We ran GGA-PBEsol on ScTaFe₂ (space group #225) (remark: doubtful) and found that its density of states within about 0.2 eV of the Fermi level is 0.296 states/eV per atom and its mean Fermi velocity is 2.527 10⁵ m/s.
When ZrTi₇N₄ (space group #38) (-1% uniaxial strain along [001]) is calculated with PET-MAD-S 1.6 (machine-learned potential), the volume is 12.7 Å³/atom.
We ran GGA-PBEsol on ScYAlN3 (space group Imm2) and found that its formation energy is -1.58 eV/atom.
When Ge5SiN8 (space group R-3m) is calculated with PET-OMAD-S (machine-learned potential), the volume is 9.6 Å³/atom.
We ran GGA-PBE on Fe₂Co₇Ni (space group #156) (+1.5% biaxial strain in the (0001) plane) and found that its strain normal to the (0001) plane is -0.918 %.
We ran PBE+D3(BJ) on CsSnClI₂ (space group #47) and found that its hole mass (harmonic mean over directions) is 0.353 m_e, its shear modulus (Hill average) is 7.85 GPa, its Young's modulus (Hill average) is 20.85 GPa, its Poisson's ratio (Hill average) is 0.328 and its longitudinal speed of sound in a polycrystal is 2.667 km/s.
When NaCl-type SnS is calculated with MACE-MPA-0 (machine-learned potential), the shear modulus (Hill average) is 21.04 GPa, the Young's modulus (Hill average) is 56.29 GPa, the elastic constant C11 is 117.5 GPa, the elastic constant C12 is 28.10 GPa, the elastic constant C44 is 12.01 GPa and the Poisson's ratio (Hill average) is 0.338. As measured, SnS (Pnma) has a shear modulus of 23.11 GPa (polycrystal, 97% dense, ultrasonic speeds), a Young's modulus of 39.6 GPa (ultrasonic pulse echo) and a Poisson's ratio of 0.37 (ultrasonic pulse echo).
When nickeline (NiAs) (space group P63/mmc) (-2.4% biaxial strain in the (0001) plane) is calculated with GGA-PBEsol, the density of states within about 0.2 eV of the Fermi level is 0.534 states/eV per atom.
We ran GGA-PBEsol on Ca2Mg2OF6 (space group Pmmn) (+2% biaxial strain in the (001) plane) and found that its longest distance from O to its first shell of neighbours is 2.264 Å and its strain normal to the (001) plane is -1.338 %.
When Y5Pb3 (space group P63/mcm) (+3% biaxial strain in the (10-10) plane) is calculated with GGA-PBEsol, the volume is 29.6 Å³/atom.
We ran GGA-PBE on NiRu2Zn (space group P4/mmm) and found that its density of states within about 0.2 eV of the Fermi level is 1.286 states/eV per atom and its mean Fermi velocity is 3.113 10⁵ m/s.
We ran r²SCAN on Ba₂YCu₃O₈ (space group #123) (-0.75% biaxial strain in the (100) plane) and found that its volume is 12.2 Å³/atom.
When In4PO4I (space group C2/m) (+3% uniaxial strain along [100], other dimensions held) is calculated with GGA-PBEsol, the computed band gap is 0.00 eV.
We ran r²SCAN on a sheet of WMoTe4 (+0.8% biaxial strain in its plane) and found that its ionization potential is 4.99 eV.
When Co (space group #225) is calculated with GGA-PBEsol, the density of states within about 0.2 eV of the Fermi level is 1.142 states/eV per atom, the mean Fermi velocity is 3.742 10⁵ m/s, the spin polarisation near the Fermi level is -73.84 %, the shear modulus (Hill average) is 113.5 GPa, the Young's modulus (Hill average) is 293.5 GPa and the elastic constant C11 is 325.1 GPa. Measurements on it find a Young's modulus of 199.7 GPa (β (fcc), 298 K) and a C11 of 225 GPa (298 K). Measurements on Co (hcp, P63/mmc) find a shear modulus of 76.4 GPa.
We ran HSEsol on a two-dimensional structure of TiBr₃ and found that its magnetic moment is 0.25 μB/atom.